First-principles data

Task: estimate the r2SCAN result for Rb3TaSeTe3 [R3m, rhombohedral].
Answer: mass density 4.427 g/cc, mean nearest-neighbor separation 2.847 angstrom, cell parameter a 12.62 angstrom, cell parameter along the c axis 7.333 angstrom and ⟨dNN⟩ (Rb site, 5-fold coordination) 3.654 angstrom

Task: estimate the r2SCAN result for LiYSe2 [P4/mmm, tetragonal].
Answer: mass density 4.574 g/cc, mean nearest-neighbor separation 2.771 angstrom, cell parameter a 4.078 angstrom, cell parameter along the c axis 5.542 angstrom and ⟨dNN⟩ (Se site, 6-fold coordination) 2.846 angstrom

Q: What does r2SCAN give for Li2GeSe3 [Imm2, orthorhombic]?
A: The mass density is 3.795 g/cc, the mean nearest-neighbor separation is 2.396 angstrom, the cell parameter a is 3.918 angstrom, the cell parameter along the b axis is 12.11 angstrom, the cell parameter along the c axis is 5.964 angstrom and the ⟨dNN⟩ (Li site, 4-fold coordination) is 2.536 angstrom.

Q: What does r2SCAN give for RuSi [Pnma, orthorhombic]?
A: The mass density is 7.986 g/cc, the mean nearest-neighbor separation is 2.436 angstrom, the cell parameter a is 5.733 angstrom, the cell parameter along the b axis is 2.964 angstrom, the cell parameter along the c axis is 6.323 angstrom and the ⟨dNN⟩ (Ru site, 10-fold coordination) is 2.641 angstrom.
When RuSi (cubic, T^4, P213) is measured, the density is 8.3 g/cm³.

Task: estimate the r2SCAN result for ordered Nb0.5Ta0.5W0.5Mo0.5 [Pmmm, orthorhombic].
Answer: mass density 13.74 g/cc, mean nearest-neighbor separation 2.789 angstrom, cell parameter a 3.221 angstrom, cell parameter along the b axis 4.554 angstrom, cell parameter along the c axis 4.561 angstrom and ⟨dNN⟩ (Nb site, 8-fold coordination) 2.790 angstrom
Experimentally, Nb0.5Ta0.5W0.5Mo0.5 (bcc, Im-3m) has a density of 13.75 g/cm³ (as-cast, near-equiatomic).

Task: estimate the HSE06 result for CsRbPdH4 [Pmmm, orthorhombic].
Answer: mass density 3.379 g/cc, mean nearest-neighbor separation 2.064 angstrom, cell parameter a 4.247 angstrom, cell parameter along the b axis 5.944 angstrom, cell parameter along the c axis 6.401 angstrom and average first-shell bond length around the H site 1.653 angstrom

Q: What does HSE06 give for double perovskite Ba2ScSbO6?
A: The mass density is 6.473 g/cc, the mean nearest-neighbor separation is 2.184 angstrom, the cell parameter a is 8.200 angstrom and the mean interatomic distance between barium and its 5 nearest neighbouring atoms is 2.900 angstrom.
Experiment gives it a = 8.2 Å (powder X-ray diffraction). Experiment gives Ba2ScSbO6 (tetragonal) a density of 6.54 g/cm³.

Q: What does HSE06 give for AlBF4 [I-42m, tetragonal]?
A: The mass density is 1.915 g/cc, the mean nearest-neighbor separation is 1.628 angstrom and the cell parameter a is 5.322 angstrom.